Computed values

In3GaP4 [Cm], -0.5% uniaxial strain along [001] by r2SCAN meta-GGA => calculated E<sub>g</sub> (direct) 1.041 eV; vs measured: In0.75Ga0.25P (P63mc): band gap 1.6 eV (nanostructure, 10 K, photoluminescence assigned to band-to-band emission)
CdCl2-type MgCl<sub>2</sub>, +1.2% (0001) biaxial strain by PBE+D3(BJ) => strain perpendicular to the (0001) plane -0.768 %
Rb<sub>5</sub>Au<sub>3</sub> [P3m1, no. 156] by DFT (PBE) => enthalpy of formation -0.1 eV per atom
ordered Sn<sub>0.25</sub>Ge<sub>0.75</sub> [P3m1, no. 156], ε_[0001] = -2.4%, uniaxial by PET-OMAD-S (machine-learned potential) => average volume per atom 25 Å3/atom
L10 NiFe, relaxed from P4/mmm by r2SCAN meta-GGA => density of states within about 0.2 eV of the Fermi energy 0.543 states/eV per atom, Fermi-surface average of v<sub>F</sub> 5.732 10⁵ m/s, spin polarization near the Fermi level -56.33 %, maximum site-projected spin moment 3.031 μ_B; vs measured: Fe0.5Ni0.5 (alloy, Fm-3m): ordered moment 2.6 μB (for Fe, neutron diffraction and magnetometry)
ordered Hf<sub>0.5</sub>Zr<sub>0.5</sub>PF, two-dimensional (2D) nanosheet by HSE06@PBE (remark: doubtful) => electron affinity 4.6 eV
PbGeO<sub>3</sub> [Cm, no. 8], ε_[100] = +1%, uniaxial by PET-OMAD-S (machine-learned potential) => average volume per atom 15 Å3/atom; vs measured: unstrained PbGeO3 (R-3): volume 17.08 Å³/atom (293 K, diffraction)
Cs<sub>2</sub>HF [R-3m, no. 166], ε_[0001] = +2.4%, uniaxial by PET-OMAD-S+D3(BJ) (machine-learned potential) (remark: without LO-TO splitting) => highest optical phonon frequency at Γ 628 cm-1
ordered NbW<sub>0.5</sub>Mo<sub>0.5</sub>S<sub>4</sub> [Cm, no. 8], ε_[001] = -3%, uniaxial by PBE+D3(BJ) => calculated energy gap 0.0 eV
Sr2ZrTiO6 [I4/m], +1.5% biaxial strain in the (110) plane by DFT (PBE) (remark: doubtful) => directionally averaged hole effective mass (harmonic mean) 2.135 m_e
Pb2ZrTiO6 [P4mm] by DFT (PBE) => ε(0) 153; vs measured: PbZr0.5Ti0.5O3 (tetragonal perovskite, mainly c-axis oriented, slight rhombohedral content, P4mm): static permittivity 250 (film, along c, 300 K, LCR meter)
Nb2Si4C3Ge3 [P3m1] by PET-OMAD-S (machine-learned potential) => shear modulus (VRH average) 37.78 GPa, Young's modulus (Voigt–Reuss–Hill average) 102.1 GPa, C<sub>11</sub> 173.6 GPa, C<sub>12</sub> 111.4 GPa, C<sub>13</sub> 60.73 GPa, C<sub>33</sub> 213.6 GPa
ScN [Fm-3m, no. 225], in the InN lattice by DFT (PBE) => calculated E<sub>g</sub> (direct) 1.079 eV; vs measured: unstrained ScN (rock-salt, Fm-3m): smallest direct gap 2.1 eV
GeSSe [P3m1] by optB88-vdW => enthalpy of formation -0.2 eV per atom
GeSi7 [Amm2] by vdW-DF-C09 => calculated E<sub>g</sub> (direct) 0.585 eV
HfGa [P-6m2] by DFT (PBEsol) => density of states within about 0.2 eV of the Fermi energy 1.068 states/eV per atom, Fermi-surface average of v<sub>F</sub> 3.946 10⁵ m/s
3C-SiC, under biaxial strain of +3% in the (110) plane, other dimensions fixed by Vashishta (force field) => strain energy per atom 28.33 meV per atom, direction-averaged in-plane stress σ<sub>ip</sub> (positive for tension) 13.46 GPa
Co<sub>4</sub>NiSi<sub>10</sub> [R-3m, no. 166], +2.4% (10-10) biaxial strain by r2SCAN meta-GGA => average volume per atom 13 Å3/atom
SnSSe [P6<sub>3</sub>mc, no. 186], -0.8% (0001) biaxial strain by PBE+D3(BJ) => strain energy per atom 1.314 meV per atom, direction-averaged in-plane stress σ<sub>ip</sub> (positive for tension) -1.088 GPa
ScGe2InTe5 [P3m1], -0.5% biaxial strain in the (0001) plane by rVV10 => a-axis lattice constant 4.257 Å, unit cell dimension c 17.28 Å, theoretical density 5.774 g/cm^3, average nearest-neighbor distance ⟨d<sub>NN</sub>⟩ 2.941 Å, minimum distance from Ge to its nearest neighbors 2.956 Å, longest center-to-vertex distance in the Ge coordination polyhedron 3.134 Å
ZrN [P6<sub>3</sub>/mmc, no. 194] by DFT-LDA (remark: doubtful) => Fermi-surface average of v<sub>F</sub> 4.660 10⁵ m/s
ordered Cd<sub>0.25</sub>Zn<sub>0.75</sub>S<sub>0.25</sub>Se<sub>0.75</sub> [R3m, no. 160] by Stillinger-Weber (force field) => lowest Γ-point phonon frequency excluding acoustic modes (imaginary reported as negative) 113.7 cm-1
SrGa<sub>2</sub>Sn<sub>2</sub> [Imm2, no. 44] by DFT (PBE) => enthalpy of formation -0.3 eV per atom
Zn3Se2Te [P-3m1] by r2SCAN meta-GGA => calculated energy gap 0.0 eV
NaCu<sub>7</sub>O<sub>4</sub> [C2/m, no. 12] by PBE+D4 => m<sub>e</sub>* 1.54 m_e
BaPtGe [P-6m2, no. 187] by DFT (PBEsol) => enthalpy of formation -0.8 eV per atom
ordered Cd<sub>0.5</sub>Mg<sub>0.5</sub>V<sub>2</sub>O<sub>4</sub> [F-43m, no. 216] by SevenNet-l3i5 (machine-learned potential) (remark: without LO-TO splitting) => highest optical phonon frequency at Γ 629 cm-1
ordered Zr<sub>0.75</sub>Ti<sub>0.25</sub>Ga<sub>0.25</sub>Al<sub>0.75</sub> [Pm, no. 6] by PW91 => D(E<sub>F</sub>) 0.755 states/eV per atom
LaYN<sub>2</sub> [R-3m, no. 166] by DFT (PBE) => energy per atom referenced to the C2/m atomic arrangement -9.333 meV per atom
WRuIrCo [Pmmm, no. 47], in the NbRuIrCo lattice by LAK => magnetic moment per atom 0.4 μB/atom
PtAu [Fd-3m, no. 227] by DFT (PBEsol) => density of states within about 0.4 eV of the Fermi energy 0.636 states/eV per atom
ReMo$_3$S$_6$Se$_2$ [Cm, monoclinic], -2.25% biaxial strain parallel to (100) by PBE+D3(BJ) => density of states within about 0.4 eV of the Fermi energy 0.217 states/eV per atom, strain energy per atom 13.28 meV per atom, direction-averaged in-plane stress σ<sub>ip</sub> (positive for tension) -5.454 GPa